{"compound": "KH", "space_group": "Fm-3m", "system": "(110) surface, 7.9 Å film", "method": "vdW-DF-C09", "CBM depth below vacuum [eV]": 0.35}
{"compound": "anatase-type zirconia", "experiment": "ZrO2 (monoclinic, P21/c): smallest direct gap = 5.3 eV (electron energy loss spectroscopy)", "method": "GGA-PBE", "calculated direct band gap [eV]": 4.180}